We ran HSE06 on Zr4NiSi4 (#12) (remark: doubtful: it includes the strain energy of another functional's geometry) and found that its formation energy per atom is -1.01 eV/atom.
Measurements on GeBi2Te4 (R-3m) find a band gap of 0.2 eV. When GeBi2Te4 (#166) is calculated with TASK, the calculated band gap is 1.11 eV.
Experimentally, RhIn (Pm-3m) has a volume of 16.32 Å³/atom (diffraction). We ran PBEsol on CsCl-type RhIn (#221) and found that its average volume per atom is 16.2 A^3/atom.
We ran HSE06+D3 on C10H4Cl2N4Te4 (P21/c) and found that its mean distance between the Te site and its first-shell neighbors is 2.097 Å.
We ran SG4 on TaVPd (#99) and found that its calculated band gap is 0.00 eV.
When V3Re4Si (#47) is calculated with r2SCAN, the average DOS within approximately ±0.2 eV of the Fermi level is 0.487 states/eV per atom.
When Mo2VSe2Te4 (#156) is calculated with r²SCAN+rVV10, the a-axis lattice constant is 3.484 Å, the cell length c is 21.22 Å, the ρ is 6.783 g/cm^3 and the mean distance to the closest neighbouring atom is 2.655 Å.
We ran MACE-MPA-0 (machine-learned potential) on Y4SeTe5 (C2/m) (+2.4% biaxial strain in the (010) plane) and found that its strain energy is 7.486 meV per atom and its mean in-plane stress (negative in compression) is 1.385 GPa.
Experimentally, PbTe (Fm-3m) has a Debye temperature of 135.9 K (diffraction, average of cation and anion sublattice values from atomic displacements, laboratory powder XRD). We ran LDA on PbTe (#63) and found that its Debye temperature from elastic constants is 165.3 K.
In the lab, unstrained Ba3V2O8 (R-3m) shows a volume of 15.88 Å³/atom (diffraction). When Ba3V2O8 (#166) (-0.5% uniaxial strain along [1-100]) is calculated with r2SCAN, the average volume per atom is 15.9 A^3/atom.
When InGa3P2As2 (R3m) (at 8 GPa) is calculated with r2SCAN, the a-axis lattice constant is 3.881 Å, the cell length c is 38.43 Å, the ρ is 5.323 g/cm^3, the mean distance to the closest neighbouring atom is 2.360 Å and the P-site bond length averaged over the 4 nearest neighbours is 2.359 Å.
As measured, CaZrO3 (orthorhombic perovskite, Pnma) has a refractive index of 2.06 (at 589 nm, greatest principal value). When CaZrO3 (#38) is calculated with HSE06, the optical absorption threshold at 10 per micron is 6.295 eV, the reflectance at 589 nm is 9.901 %, the refractive index at 589 nm is 1.918, the extinction coefficient κ (λ = 589 nm) is 0.000, the refractive index at 193 nm is 2.604 and the extinction coefficient κ (λ = 193 nm) is 0.201.
We ran vdW-DF-cx on BaMnBi2O8 (#12) and found that its largest atomic spin magnetic moment is 2.541 μ_B.
We ran Hartree-Fock on C8H12P4 (P-1) and found that its calculated band gap is 9.10 eV.
We ran PET-MAD-S 1.6 (machine-learned potential) on Pb3CdSe2Te2 (#166) (+0.75% biaxial strain in the (11-20) plane) and found that its strain energy is 0.616 meV per atom and its mean in-plane stress (negative in compression) is 0.421 GPa.
When C16H11BrO (#14) (at 2 GPa) is calculated with HSE06+D3, the a-axis lattice constant is 8.808 Å, the b-axis lattice constant is 7.792 Å, the cell length c is 16.90 Å, the ρ is 1.833 g/cm^3, the mean distance to the closest neighbouring atom is 1.174 Å and the shortest H nearest-neighbour distance is 1.079 Å.
We ran HSE06 on In3Al2Sb3As2 (Cm) and found that its calculated band gap is 0.81 eV.
When HgPd2Ag (Fm-3m) is calculated with r2SCAN, the formation energy per atom is -0.19 eV/atom.
When C3FBrTe3 (#14) (at 4 GPa) is calculated with HSE06+D3, the calculated smallest direct gap is 1.422 eV.
When Li2Ba2AsBi (#187) (on the lattice of Li2Ba2SbBi) is calculated with HSE06, the effective mass of electrons is 0.15 m_0.
We ran r2SCAN on Ti7Mn2 (#12) (+0.8% biaxial strain in the (001) plane) and found that its average volume per atom is 15.6 A^3/atom.
We ran LDA on C26H12F2N2O4 (#14) (at 2 GPa) and found that its calculated smallest direct gap is 1.462 eV.
When TiNiAl2 (P4/mmm) is calculated with PET-OMat-S (machine-learned potential), the formation energy per atom is -0.55 eV/atom.
We ran PBEsol on La4In3 (#148) and found that its a-axis lattice constant is 14.57 Å, its cell length c is 6.777 Å, its ρ is 7.196 g/cm^3 and its mean distance to the closest neighbouring atom is 3.195 Å.